Calculated properties

Q: What does SevenNet-l3i5 (machine-learned potential) give for Sc5Co4Ga (P4/mmm) (+2.4% uniaxial strain along [100])?
A: The average volume per atom is 16.2 A^3/atom.

Q: What does TM give for MnFeCoPt (I-4m2) (remark: not the ground state)?
A: The density of electronic states g(E) within roughly 0.2 eV on either side of the Fermi level is 1.099 states/eV per atom, the mean magnitude of the group velocity on the Fermi surface is 2.728 10⁵ m/s, the spin polarization near the Fermi level is 20.34 % and the largest atomic spin magnetic moment is 2.341 Bohr magnetons.

Task: estimate the PET-OMAD-S+D3(BJ) (machine-learned potential) result for In4AlP4As (R3m) (-1% biaxial strain in the (11-20) plane).
Answer: average volume per atom 23.9 A^3/atom

Q: What does evGW@r2SCAN give for Rb2KAg3Sb2 (R-3m) (-1% biaxial strain in the (10-10) plane)?
A: The computed band gap Eg is 2.04 eV.

Q: What does hybrid DFT (HSE06) give for InScBrI3 (P1) (on the lattice of AuScBrI3)?
A: The computed band gap Eg is 1.80 eV.

Q: What does DFT (r2SCAN) give for In7Bi2 (P-31m)?
A: The average volume per atom is 27.9 A^3/atom.

Task: estimate the DFT (LDA) result for MgLaNi2Sb2 (P-3m1).
Answer: computed band gap Eg 0.00 eV

Task: estimate the hybrid DFT (HSE06) result for Sc2Pt6B (Fm-3m) (remark: without LO-TO splitting).
Answer: highest-frequency Γ mode without LO–TO splitting 592 cm^-1

Task: estimate the TM result for PbGeTe6 (P4/mmm) (+1.6% biaxial strain in the (110) plane).
Answer: computed band gap Eg 0.00 eV

Q: What does LAK give for Pb3S2Te (C2/m) (C2/m order) (remark: doubtful: it includes the strain energy of another functional's geometry)?
A: The ΔE relative to the C2/c configuration is -5.855 meV/atom.

Experimentally, Cd2Nb2O7 (Fd-3m) has a volume of 12.67 Å³/atom (diffraction).
Task: estimate the DFT (r2SCAN) result for Cd2Nb2O7 (C2/m).
Answer: average volume per atom 15.5 A^3/atom

Q: What does DFT (r2SCAN) give for Rh5Co (P-3m1) (remark: doubtful)?
A: The bulk modulus K is 261 GPa.